Computed values

[PBEsol+DMFT] Ni2PtTi (P4/mmm, tetragonal): calculated band gap = 0.00 eV
[HSE06] B3 BeTe, +1.6% biaxial strain parallel to (111), zero out-of-plane strain: calculated band gap = 2.65 eV [expt.: unstrained BeTe (F-43m): band gap 2.8 eV (indirect)]
[EV93] LiLu2NbO6 (P21/c), +1.6% biaxial strain in the (010) plane, other dimensions held: calculated band gap = 3.73 eV
[r2SCAN] CCo2MgRu (P4/mmm, tetragonal), +3% equibiaxial strain in (001) (remark: doubtful: the cell isn't fully relaxed): calculated band gap = 0.00 eV
[BEEF-vdW] BaGe2Ru2 (Fddd, orthorhombic), at a pressure of 4.5 GPa: calculated band gap = 0.00 eV
[HSE06] ScGeNO2 (I212121): calculated band gap = 2.74 eV
[HSE06] CGe3Si2 (P3m1, trigonal), under +1.5% shear between [11-20] and [0001]: calculated band gap = 0.00 eV
[HSE06] Mg2S2SeTeZn2 (Pm, monoclinic): calculated band gap = 2.07 eV
[evGW0@r2SCAN] Ga2Te5 (I4/m), +2% uniaxial strain along [100]: calculated band gap = 1.86 eV [expt.: Ga2Te5 (I4/m): smallest direct gap 1.36 eV (film, optical absorption corrected for scattering)]
[HSE06] InTa7 (Cmmm, orthorhombic), at a pressure of 3 GPa: calculated band gap = 0.00 eV
[r2SCAN] AlSb (Pa-3, cubic): calculated band gap = 0.32 eV [expt.: AlSb (phase not stated): band gap 1.6 eV (indirect, conduction minimum near X)]
[HISS+SOC] MgCd2Te3 (C2), +4.5% shear strain between [100] and [010]: calculated band gap = 1.68 eV